Compound  Space group  Case  Method  Calculated E$_{gap}$ [eV]  experimental value
monoclinic ordered Ga$_{0.5}$In$_{1.5}$O$_3$  #6  +2% uniaxial strain parallel to [100]  HSE06@PBE  2.35  -
SnPtS$_4$  -  2D sheet  LDA  1.14  -
Sn7Si  P3m1  +1.5% biaxial strain in the (10-10) plane  GGA-PBEsol  0.00  -
GeCN2O  P21  +1.5% shear strain between [100] and [010]  LDA  3.76  -
TaSn3Se8  P2/m  +1% biaxial strain in the (010) plane, other dimensions held  r2SCAN+D3(BJ)  0.00  -
TiGeSiO6  P2  -1.2% uniaxial strain along [001]  PBE0  6.77  -
γ-Zn$_3$P$_2$O$_8$  #14  +2% uniaxial strain parallel to [010]  HSE06@PBE  5.68  -
ZrGeO4  Cmmm  -  GW (G0W0@PBE)  3.06  -
D022 titanium trialuminide  -  -2.4% uniaxial strain parallel to [110]  WC  0.00  unstrained TiAl3 (phase not stated): band gap = 0 eV (metallic, no gap)
HfSi2N4  Pm  -  GLLB-SC  4.46  -
hexagonal MoMn$_6$Co  #187  -  GGA-PBEsol  0.00  -
hexagonal ordered Sn$_{0.5}$Si$_{0.5}$O$_2$  #187  in the unit cell of TiSiO$_4$  GGA-PBE  3.46  -
monoclinic CuC$_5$N$_3$H$_4$S  #4  at 6 GPa  r2SCAN+D3(BJ)  1.34  -
LiAlO2  R-3m  -  GGA-PBE  3.85  -
ZrSi3C2Ge2  Pm  -  LAK  0.00  -
monoclinic GeSi$_2$  #8  ε = +1.6% along [010], all other strain components zero  GGA-PBEsol  0.22  -
hexagonal CsVI$_3$  #194  ferromagnetic  r²SCAN  1.66  -
orthorhombic germanium dioxide  #46  -  GGA-PBE  3.68  GeO2 (rutile, P42/mnm): band gap = 4.68 eV (10 K, optical absorption)
rhombohedral MgB$_2$ZrO$_6$  #148  -0.75% equibiaxial strain in (0001)  GGA-PBEsol  4.30  -
triclinic Ga$_2$ScAlO$_6$  #1  -  LDA  3.03  -
antifluorite potassium hexachloroplatinate  #225  -  rev-vdW-DF2  1.52  -
trigonal W$_3$NbS$_4$Te$_4$  #156  -1.2% equibiaxial strain in (0001)  PBE+D3(BJ)  0.00  -
trigonal ordered Mg$_{0.25}$Zn$_{0.75}$O  #156  +1% equibiaxial strain in (0001)  GW (G0W0@PBEsol)  2.53  Mg0.25Zn0.75O (alloy, wurtzite, P63mc): band gap = 3.8 eV (film, 300 K, optical absorption)
tetragonal AgScF$_4$  #123  -  GW (G0W0@LDA)  5.24  -